Computed values

Compound, Symmetry, System, Functional, Remark, Result, experiment
CoNiSnSi, P4mm, "(110) surface, slab thickness = 4.5 Å", DFT (PBEsol), -, electronic density of states near the Fermi level (within about 0.2 eV) 0.861 states/eV per atom, -
CoPdGeSi, P21, "(100) surface, slab thickness = 4.7 Å", DFT (PBEsol), -, electronic density of states near the Fermi level (within about 0.2 eV) 0.565 states/eV per atom, -
Mo6C5, C2/m, "(110) surface, slab thickness = 13.3 Å", DFT (PBE), -, electronic density of states near the Fermi level (within about 0.2 eV) 0.588 states/eV per atom, -
Cr3GeN, P-421m, "(100) surface, slab thickness = 7.9 Å", DFT (PBE), "doubtful: the average over energy may be far from the value at the Fermi level itself, and can even change the other way", electronic density of states near the Fermi level (within about 0.2 eV) 0.997 states/eV per atom, -
Pt3Au, C2/c, "(001) surface, 6.9 Å film", DFT (PBEsol), doubtful, electronic density of states near the Fermi level (within about 0.2 eV) 1.589 states/eV per atom, -
LaCo2B2, I4/mmm, -, DFT (PBEsol), -, electronic density of states near the Fermi level (within about 0.2 eV) 0.429 states/eV per atom, -
CoP, Pnma, -, DFT (LDA), -, electronic density of states near the Fermi level (within about 0.2 eV) 0.511 states/eV per atom, -
CeRuPO, P4/nmm, -, DFT (PBEsol), doubtful, electronic density of states near the Fermi level (within about 0.2 eV) 1.015 states/eV per atom, -
rock-salt ZrN, -, "(001) surface, slab thickness = 6.9 Å", DFT (LDA), -, electronic density of states near the Fermi level (within about 0.2 eV) 0.314 states/eV per atom, -
PtFe3, -, "(111)-oriented slab, about 8 Å thick, with nickel in place of the outermost platinum", DFT (r2SCAN), -, electronic density of states near the Fermi level (within about 0.2 eV) 1.088 states/eV per atom; spin polarization near the Fermi level -67.58 %; largest single-site spin moment (m_max) 3.135 Bohr magnetons, -
hcp Li, P63/mmc, "(0001) surface, slab thickness = 5.1 Å", DFT (PBE), -, electronic density of states near the Fermi level (within about 0.2 eV) 0.535 states/eV per atom, -
NiAs-type CrSb, P63/mmc, "(11-20) surface, 7.9 Å film", DFT (PBE), -, electronic density of states near the Fermi level (within about 0.2 eV) 0.530 states/eV per atom; spin polarization near the Fermi level 60.94 %; largest single-site spin moment (m_max) 3.830 Bohr magnetons, -
L12 AuCu3, Pm-3m, "(111) surface, slab thickness = 8.6 Å", DFT (PBE), -, electronic density of states near the Fermi level (within about 0.2 eV) 0.303 states/eV per atom, -
RuCo4, C2/m, "(001) surface, slab thickness = 15.8 Å", vdW-DF-C09, -, electronic density of states near the Fermi level (within about 0.2 eV) 1.536 states/eV per atom; spin polarization near the Fermi level -25.15 %; largest single-site spin moment (m_max) 1.572 Bohr magnetons, -
TiFe, Pm-3m, "(110) surface, 16.5 Å film", WC, -, electronic density of states near the Fermi level (within about 0.2 eV) 0.573 states/eV per atom, -
MgAg2Al, Fm-3m, "(110) surface, slab thickness = 9.2 Å", DFT (PBEsol), -, electronic density of states near the Fermi level (within about 0.2 eV) 0.348 states/eV per atom, -
fcc Co, -, -, DFT (PBEsol), -, electronic density of states near the Fermi level (within about 0.2 eV) 1.144 states/eV per atom; average vF 3.727 10⁵ m/s; spin polarization near the Fermi level -73.64 %; largest single-site spin moment (m_max) 1.585 Bohr magnetons, "Co (cubic close-packed (fcc), nanocrystalline, Fm-3m): ordered moment 1.8 μB (film, 21.6 nm, for Co, 300 K, SQUID magnetometry)"
TiWSi4, Amm2, -, DFT (PBEsol), -, electronic density of states near the Fermi level (within about 0.2 eV) 0.534 states/eV per atom, -
Cu3Sn, P63/mmc, -, LDA (VWN), -, electronic density of states near the Fermi level (within about 0.2 eV) 0.267 states/eV per atom, -
rock-salt VC, Fm-3m, "(001) surface, 18.5 Å film", DFT (LDA), -, electronic density of states near the Fermi level (within about 0.2 eV) 0.542 states/eV per atom, -
petříčekite (CuSe2), -, -, DFT (r2SCAN), -, electronic density of states near the Fermi level (within about 0.2 eV) 0.487 states/eV per atom, -
epsilon-Au3In, -, "(100) surface, slab thickness = 7.1 Å", PBE+D3(BJ), -, electronic density of states near the Fermi level (within about 0.2 eV) 0.390 states/eV per atom, -
BeFeNi2, P4/mmm, "(110) surface, slab thickness = 5.4 Å", DFT (PBE), -, electronic density of states near the Fermi level (within about 0.2 eV) 0.715 states/eV per atom; spin polarization near the Fermi level -45.51 %; largest single-site spin moment (m_max) 3.051 Bohr magnetons, -
PtNiSi2, Pmn21, "(100) surface, slab thickness = 7.0 Å", r2SCAN+rVV10, -, electronic density of states near the Fermi level (within about 0.2 eV) 0.401 states/eV per atom, -
HfSnSe2Te2, Pm, -, PBE+D3(BJ), -, electronic density of states near the Fermi level (within about 0.2 eV) 0.277 states/eV per atom, -
CoCuSn2, P-3m1, "(10-10) surface, slab thickness = 3.4 Å", DFT (r2SCAN), doubtful, electronic density of states near the Fermi level (within about 0.2 eV) 0.992 states/eV per atom, -
CoFe, -, "(110) film, about 10 Å thick, with Hf for the outermost Fe", DFT (PBE), -, electronic density of states near the Fermi level (within about 0.2 eV) 0.668 states/eV per atom; spin polarization near the Fermi level -14.98 %; largest single-site spin moment (m_max) 2.775 Bohr magnetons, -
GeSe2, P-3m1, "nanosheet, 3L", PBE+D3(BJ), -, electronic density of states near the Fermi level (within about 0.2 eV) 0.274 states/eV per atom, -
Nb2AlC MAX phase, P63/mmc, -, DFT (r2SCAN), -, electronic density of states near the Fermi level (within about 0.2 eV) 0.370 states/eV per atom, -
CrFeTe2, P-3m1, "(10-10) surface, slab thickness = 3.5 Å", DFT (PBEsol), doubtful, electronic density of states near the Fermi level (within about 0.2 eV) 0.808 states/eV per atom, -
RhAl3, P4/mmm, -, DFT (PBEsol), -, electronic density of states near the Fermi level (within about 0.2 eV) 0.386 states/eV per atom; average vF 7.212 10⁵ m/s, -
TaGe2, P6222, "(0001) surface, 4.5 Å film", DFT (PBE), -, electronic density of states near the Fermi level (within about 0.2 eV) 0.601 states/eV per atom, -